When the point defect Vac_O[0] (next to 3 Ga and 1 Mg) in Ga4 Mg1 O8 Zn1 (space group F4̄3m) (simulation box of 28 atoms) is calculated with PBE, the mean outward relaxation of the nearest neighbours around the defect is -0.047 Å and the maximum host-atom displacement is 0.051 Å.
We ran r²SCAN+D3(BJ) on a sheet of In4TeS3 (remark: doubtful: it includes the strain energy of another functional's geometry) and found that its mixing enthalpy ΔH_mix with respect to InTe and InS in the same 2D structure is 21.70 meV atom⁻¹.
We ran LDA on N-phase sodium niobate(112̄0) surface (5.4 Å thin film) and found that its mean nearest-neighbor separation is 1.951 Å, its z_max − z_min of the slab's atomic positions is 4.119 Å and its shortest interatomic distance is 1.778 Å.
We ran PET-OMAD-S (machine-learned potential) on Ga7P4Sb3 (space group R3) and found that its average volume per atom is 23.2 Å³ per atom.
When the point defect Vac_Sb[0] (site 6 of 8) in Ga5 In3 Sb8 (space group Pm) (relative to the pure elements, supercell of 32 atoms) is calculated with PBE, the ΔEf is 2.11 eV.
We ran optB86b-vdW on As2 Ba1 Co1 Fe1(100) surface (space group I4̄m2) (7.8 Å thin film) (remark: doubtful) and found that its density of states within about 0.2 eV of the Fermi energy is 1.083 states/eV per atom.
We ran PW91 on the (101) facet of CuO (cupric oxide) (space group P4₂/mmc) (7.7 Å thin film) and found that its work function Φ is 5.60 eV. In experiments on CuO (C2/c), the work function is 5.34 eV (photoemission).
When Mo1 Sb2 W1 (space group P6̄m2) is calculated with PET-OMat-S (machine-learned potential), the shear modulus (VRH average) is 73.57 GPa, the Hill-averaged Young's modulus is 188.8 GPa, the stiffness matrix element C11 is 187.2 GPa, the stiffness matrix element C12 is 91.35 GPa, the stiffness matrix element C13 is 128.2 GPa and the stiffness matrix element C33 is 298.2 GPa.
We ran PET-MAD-S 1.6 (machine-learned potential) on C5 Ge1 Si5 Sn1 (space group Pm) and found that its polycrystalline P-wave velocity is 8.840 km s⁻¹, its shear sound speed (polycrystalline) is 5.399 km s⁻¹ and its elastic-constant Debye temperature TD is 761.7 K.
We ran r²SCAN on In3 N6 Sc1 Y2 (space group Pm) and found that its hole effective mass mh* harmonically averaged over directions is 0.669 m₀ and its ΔH_mix relative to YSc₂N₃ (Cmcm) and YIn₂N₃ (Cmcm) is 11.98 meV atom⁻¹.
When ThGeO₄ (thorium germanate) (space group I4₁/amd) is calculated with MACE-MPA-0 (machine-learned potential), the stiffness matrix element C44 is 50.06 GPa, the νH is 0.337, the polycrystalline P-wave velocity is 5.638 km s⁻¹, the shear sound speed (polycrystalline) is 2.798 km s⁻¹ and the elastic-constant Debye temperature TD is 382.1 K.
We ran PBE on Pd3PtGe2Si2 (space group Pm) and found that its enthalpy of formation is -0.49 eV per atom.
We ran GFN1-xTB (tight binding) on zinc-blende silicon carbide and found that its shear modulus (VRH average) is 137.3 GPa, its Hill-averaged Young's modulus is 336.7 GPa, its enthalpy of mixing ΔH_mix with respect to pure Fd3̄m silicon and Fd3̄m carbon is 27.48 meV atom⁻¹, its νH is 0.226, its polycrystalline P-wave velocity is 11.46 km s⁻¹ and its shear sound speed (polycrystalline) is 6.819 km s⁻¹. In experiments on it, the shear modulus is 191 GPa (β), the Young's modulus is 450 GPa (polycrystal, CVD, average of commercial grades), the Poisson's ratio is 0.14 (3C (β)) and the longitudinal speed of sound is 11.2 km/s (cubic). In experiments on SiC (phase not stated), the transverse speed of sound is 7.8 km/s (ceramic, armour-grade tile, density 3.154 g/cm3, ultrasonic).
We ran PBE on the point defect Moᵢ[0] in alpha-molybdenum trichloride (32-atom simulation cell, Cl-rich chemical potentials) (remark: doubtful: it includes the strain energy of another functional's geometry) and found that its ΔEf is 7.41 eV.
We ran HSE06 on alpha-cristobalite silica(100) surface (10.1 Å thin film) and found that its calculated min. direct gap is 3.955 eV. Experimentally, bulk SiO2 (P42/mnm) has an optical gap of 8.75 eV (single crystal, 290 K, optical absorption threshold).
When SnS₂ (tin disulfide) (space group Fd3̄m) is calculated with WC (remark: doubtful: it includes the strain energy of another functional's geometry), the enthalpy of formation is -0.43 eV per atom. When SnS2 (P-3m1) is measured, the formation enthalpy is -154 kJ/mol (298 K).
We ran PBE0@PBE on Al1 N1 O4(100) surface (space group P2₁) (7.8 Å thin film) and found that its valence band maximum below the vacuum level is 9.85 eV.
We ran r²SCAN on LaYO₃ (lanthanum yttrium oxide) (space group C2/m) and found that its enthalpy of formation is -3.79 eV per atom.
We ran PBE+D3 on the point defect Se_As (site 5 of 6) in Al1 As3 In2 (space group P3m1) (1 in every 24 substituted) (remark: doubtful: it includes the strain energy of another functional's geometry) and found that its ΔE_sub is -0.20 eV.
We ran r²SCAN on the point defect B_Si in Si₂N₂O (disilicon dinitride oxide) (space group Cmc2₁) (1 in every 12 substituted) and found that its net spin magnetization integrated over the cell is 1 μ_B and its highest spin magnetic moment among all atomic sites is 0.281 μ_B.
We ran SevenNet-0 (machine-learned potential) on θ-alumina(110) surface (space group C2/m) (5.7 Å thin film) and found that its specific surface energy is 1.38 J m⁻². In the lab, Al2O3 (phase not stated) shows a mean surface energy of 0.905 J/m² (polycrystal).
When K₂PtF₆ (potassium hexafluoroplatinate(IV)) (space group P3̄m1) is calculated with PBE, the enthalpy of formation is -2.15 eV per atom. Experimentally, K2PtF6 (P-3m1) has a formation enthalpy of -2055 kJ/mol (at 298 K, by solution calorimetry).
When Ge2 Pt6 Si1 (space group P6̄) is calculated with rSCAN (remark: doubtful: it includes the strain energy of another functional's geometry), the enthalpy of formation is -0.44 eV per atom.
We ran PBEsol on Al1 N3 Zr2(001) surface (space group I4/mmm) (6.7 Å thin film) and found that its mean nearest-neighbor separation is 2.066 Å, its z_max − z_min of the slab's atomic positions is 4.225 Å and its shortest interatomic distance is 2.020 Å.
We ran PBE on As1 Ga1 In1 P1(112̄0) surface (space group P3m1) (8.3 Å thin film) and found that its mean nearest-neighbor separation is 2.439 Å, its z_max − z_min of the slab's atomic positions is 6.708 Å and its shortest interatomic distance is 2.328 Å.
We ran PET-OMat-S (machine-learned potential) on LuCuAuIn (space group F-43m) and found that its bulk modulus B0 is 91 GPa.
We ran MACE-MPA-0 (machine-learned potential) on the point defect Vac_Se[0] (site 1 of 4) in Mo1 Nb1 Se8 W2 (space group Pmm2) (relative to the pure elements, supercell of 24 atoms) (remark: doubtful: it includes the strain energy of another functional's geometry) and found that its ΔEf is 2.40 eV.
We ran PBEsol on a (101̄0)-cut slab of Mo2 Nb1 (approx. thickness: 12 Å, orientation: {211} (parent cubic basis), substitution: Re for outermost Mo) and found that its mean nearest-neighbor separation is 2.590 Å, its thickness excluding van der Waals radii is 9.870 Å and its substituent–host nearest-neighbor distance in the film is 2.473 Å.
We ran PBEsol on Ag1 Au1 Pd1 Sn1(100) surface (space group Pmn2₁) (7.0 Å thin film) and found that its work function Φ is 4.76 eV.
When Al3 As1 N2(100) surface (space group Imm2) (6.6 Å thin film) is calculated with PBE, the specific surface energy is 0.90 J m⁻².
When the point defect Vac_Ca[0] in Ca1 Cu1 P1 (space group P6₃/mmc) (relative to the pure elements, supercell of 24 atoms) is calculated with r²SCAN+D3(BJ) (remark: doubtful: it includes the strain energy of another functional's geometry), the ΔEf is 4.00 eV.
We ran PET-OMat-S (machine-learned potential) on Ge1 Ni2 Si1(010) surface (space group P2₁/m) (8.4 Å thin film) and found that its specific surface energy is 1.50 J m⁻².